Simulation summary

Calculations on BaAg2As2 (I4/mmm) with DFT (r2SCAN) yield a lattice constant a of 4.578 Å and a c lattice constant of 11.235 Å. In experiments on it, a = 4.603, c = 10.867 Å (295 K, diffraction).
Calculations on an O vacancy with added N near the interface of orthorhombic Hf0.5Zr0.5O2(100) on amorphous SiO2 (0.3 Å from interface 1, on the orthorhombic Hf0.5Zr0.5O2 side) with TASK (remark: one site in one model; the passivant doesn't stay bonded at the defect; includes a wider rearrangement of the stack; the same calculation in HSE06 missed its lab check) yield an ε(+4/+3) above the valence band of orthorhombic-phase Hf0.5Zr0.5O2 of 1.07 eV.
With r2SCAN+rVV10, we obtain for ZnMe2 adsorbed on bare Cu(111) (coverage 1.14 per nm², reacted: split into ZnCH3 (on Cu) and CH3 (on Cu), 1 Zn-C bond opened) (remark: this method missed its lab check) an energy of reactive adsorption from the gas phase, negative for exothermic adsorption of -1.37 eV.
Calculations on gaseous Hf(NEt2)2 (name: bis(diethylamido)hafnium) with ωB97M-V//ωB97X-D3(BJ) (remark: not checked against measurements; more diffuse functions might bind the anion more) yield an EA (adiabatic) of 0.03 eV and a VDE of the anion of 0.18 eV.
With HSE06 on r2SCAN geometries, we obtain for an O atom (bonded to 2 In and 1 Zn; to 2 In, 1 Ga and 1 Zn without the defect; 1.60 Å from the defect) at an O vacancy holding two H (charge +2; as one H on metal and a hydroxyl; the missing O was bonded to 1 In, 1 Ga and 2 Zn; nearest metals Ga at 1.9 Å, Zn at 2.1 Å, Zn at 2.5 Å, In at 2.6 Å and Ga at 3.5 Å) in a-InGaZnO4 cooled at a rate of 3 × 10¹² K/s (remark: such values missed their lab check; a learned potential made the glass; includes a lasting rearrangement of the glass) a ¹⁷O quadrupolar coupling constant C_Q of 4.34 MHz.
Calculations on an adlayer of atomic H on Al/Cu-terminated θ-CuAl2(101) (A = 1.41 nm²) with RPBE//rev-vdW-DF2 (remark: not checked against measurements; the surface itself rearranges; lies above a mixture of thinner and denser layers in rev-vdW-DF2) yield an average formation energy per adsorbed species at 10.7 per square nanometre, relative to H2 in the gas phase of 0.04 eV and an average formation energy per adsorbed species at 12.8 per square nanometre, relative to H2 in the gas phase of 0.04 eV.
With transition-state theory on HSE06-D3(BJ)//r2SCAN+rVV10, we obtain for the reaction O-[C4H12NSi]* + MoF6 → O-MoF5* + [C4H12NSi]F at a full inhibitor layer of bis(dimethylamino)dimethylsilane (bound by SiMe2(NMe2)2 + H* → SiC4H12N* + C2H7N; 1.8 per nm²), less one molecule per cell, on amorphous Al2O3 with 7.2 OH/nm² (1.11 nm² slab cell, gas phase at 10 Pa) (remark: not checked against measurements; from a constrained structure, not a true saddle; one patch of a glass that a learned potential made; the slab has a lower form; with estimated vibrations) a log10 of the rate constant from the adsorbed state in s⁻¹ at 400 °C of 4.7.
Calculations on a shorted capacitor of tetragonal (P4mm) PbTiO3 (001) between RuO2-ended SrRuO3(001) electrodes (17 cation planes thick, ending in PbO, cubic perovskite SrRuO3 strained to fit the film, abrupt single-domain model, planes counted from the interface that the polarization points away from) with r2SCAN+rVV10 (remark: not checked against measurements) yield a layer-resolved density of states at E_F for cation layer 13 of 4.7e-05 per eV per cation, a layer-resolved density of states at E_F for cation layer 14 of 0.0014 per eV per cation, a layer-resolved density of states at E_F for cation layer 15 of 0.0029 per eV per cation, a layer-resolved density of states at E_F for cation layer 16 of 0.026 per eV per cation and a layer-resolved density of states at E_F for cation layer 17 of 0.11 per eV per cation.
Calculations on a lone molybdenum atom on ruthenium (0001) carrying 25% of a monolayer of chlorine with DFT-PBEsol (remark: not checked against measurements; it has partly or wholly broken a bond of the surface; probably depends on the cell's size; the added element's arrangement is assumed) yield an adatom migration barrier for hopping in the most favorable direction of 1.049 eV.
With DFT-PBEsol, we obtain for the band of the N-H stretch of hydrogen-bonded NH2 bonded to Hf and Si (one mode per cell) at the reacting site after the step N-H* + Hf(OMe)4 → N-Hf(OMe)3* + MeOH on β-Si3N4(0001) with NH2 and NH coverages of 6.0 and 6.0 nm⁻² (simulation cell of 1.5 nm²) (remark: such values missed their lab check in r2SCAN+rVV10; the product may have lower forms) a harmonic frequency of 3163 cm⁻¹.
Calculations on the reaction [C2F3O2]* + Ru(EtCp)2 → EtCp* + [C2F3O2]Ru(EtCp) (Ru(EtCp)2 = bis(ethylcyclopentadienyl)ruthenium) at a full inhibitor layer of CF3COOH (bound by CF3COOH + OH* → C2O2F3* + H2O; 3.4 per nm²) on amorphous SiO2 with 4.1 OH/nm² (supercell area of 1.45 nm²) with rev-vdW-DF2//r2SCAN+rVV10 (remark: not checked against measurements; crowded by its periodic images; from a constrained structure, not a true saddle; one patch of a glass that a learned potential made; the slab has a lower form) yield an E_a from the adsorbed state of 3.29 eV.
With one-shot HSE06 on r2SCAN+rVV10 orbitals and geometries, we obtain for a freestanding HfO2 membrane with (110) faces and 6 cation layers, derived from the tetragonal P42/nmc polymorph (both surfaces with 1 × (2 F in place of one O) per 26 Å² cell each, indexed to a 3.6 Å × 3.6 Å × 5.2 Å cell) (remark: not checked against measurements; it may have no barrier to the lower form; the bare film was held to its symmetry; only metastable) an energy of the exchange reaction between the bare film and HF, evolving H2O, per O replaced by 2 F (negative if exothermic) of -2.508 eV and an ionization energy shift with respect to the bare film (referenced to the bulk band edge, average of both faces) of 0.34 eV.
With DFT (r2SCAN), we obtain for heavily phosphorus-doped Si3Ge (P-4m2, doping concentration 7.5 × 10²⁰ cm⁻³, 6.25% of the Ge sublattice) (ordered alloy, periodic dopants in charge state q = 0, undoped lattice parameters from r2SCAN, w/o SOC) (remark: not checked against measurements) an E_F − E_C (rigid-band approximation, undoped host at the same electron concentration) of 0.403 eV and a Fermi-level density of states N(E_F) for the same number of electrons in rigid host bands of 4.2e+21 per eV per cm³.
Calculations on the gas-phase dissociative ionization e⁻ + nBuOH → CH2CH2OH + C2H5⁺ + 2 e⁻ (parent molecule: 1-butanol) with PBE0-D3(BJ)//ωB97X-D3(BJ) yield a thermochemical reaction threshold ΔE(0 K) of 11.75 eV.
With PBE0-D3(BJ)//ωB97X-D3(BJ), we obtain for the gas-phase dissociative ionization e⁻ + MoEtCl → MoEt + Cl⁺ + 2 e⁻ (remark: not checked against measurements) a thermochemical reaction threshold ΔE(0 K) of 17.35 eV.
With r2SCAN+rVV10, we obtain for tetragonal (P42/nmc) ZrO2 with Gd on 6.25% of the cation sites and compensating vacancies on 1.56% of the O sites (clamped to the polar phase's (111) plane at +1% biaxial strain, in its own lowest orientation, one quasi-random Zr30Gd2O63 cell) a V per cation of 34.25 Å3 and an average in-plane stress (positive = tensile, negative = compressive) of 2.6 GPa.